DFT results

| crystal | symmetry | system | functional | remark | result | experiment |
|---|---|---|---|---|---|---|
| ringwoodite (magnesium orthosilicate) | - | uniaxial strain ∥ [001]: -1% | rigid-ion Morse (force field) | - | strain energy per atom 0.698 meV atom⁻¹; uniaxial normal stress (compression negative) -2.328 GPa | - |
| rhombohedral Cr2O3 (chromia) | R-3c | - | revPBE | - | magnetic moment per atom 0.0 Bohr magnetons per atom | - |
| rhombohedral ordered Ge0.75Si0.25O2 | R-3 | under biaxial strain of -1.2% in the (0001) plane | rigid-ion Morse (force field) | - | strain energy per atom 4.101 meV atom⁻¹; mean biaxial stress (tension positive) -6.420 GPa | - |
| LiSbS3 | R3c | - | PET-OMAD-S (machine-learned potential) | - | cell volume per atom 20 A^3/atom | - |
| alpha-bismuth | - | - | GGA-PBE | - | polarization-averaged intraband plasma energy 2.198 eV; in-plane Drude plasma frequency 2.356 eV | - |
| orthorhombic Pb2OFCl | Cmme | - | GGA-PBE | - | cell volume per atom 22 A^3/atom | volume 20.66 Å³/atom (diffraction) |
| Cu (copper) | - | - | GFN1-xTB (tight binding) | - | cell volume per atom 14 A^3/atom | volume 11.81 Å³/atom (diffraction) |
| orthorhombic SnTiPb2O6 | Pmm2 | applied [010]–[001] shear of +3.6% | LDA+U | - | m_e* 0.53 m_e | - |
| titanium dioxide-II | - | - | Buckingham (force field) | - | cell volume per atom 10 A^3/atom | TiO2 (P42/mnm): volume 10.39 Å³/atom (diffraction) |
| Ag2Fe2B2O7 | Cc | - | r²SCAN | - | magnetic moment per atom 0.0 Bohr magnetons per atom | - |
| tetragonal WHfC2 | P4/mmm | using the HfTiC2 cell parameters | GGA-PBE | - | mean distance to the closest neighbouring atom 2.250 Å; W-site bond length averaged over the 6 nearest neighbours 2.255 Å | - |
| rhombohedral TiWCN | R3m | - | PET-OMat-S (machine-learned potential) | - | Hill-averaged shear modulus G_H 141.2 GPa; VRH-averaged elastic modulus E 365.1 GPa; elastic stiffness constant C11 483.2 GPa; elastic stiffness constant C12 197.1 GPa; elastic stiffness constant C13 201.2 GPa; elastic stiffness constant C33 478.6 GPa | - |
| TaVMo2O11 | R3m | - | PBE+D3(BJ) | - | computed band gap 1.3 eV | - |
| orthorhombic TaSc3O7 | C222_1 | - | MACE-MPA-0+D3(BJ) (machine-learned potential) | without LO-TO splitting | ω_max(Γ) 935 1/cm | - |
| t-tellurium | - | - | PET-MAD-S 1.6+D3(BJ) (machine-learned potential) | - | elastic stiffness constant C44 27.72 GPa; polycrystalline Poisson's ratio ν (Hill average) 0.310 | C44 31.4 GPa (trigonal, adiabatic), Poisson's ratio 0.33 (hexagonal) |
| rhombohedral TaMoCSi | R3m | - | DFT-LDA | - | cell volume per atom 13 A^3/atom | - |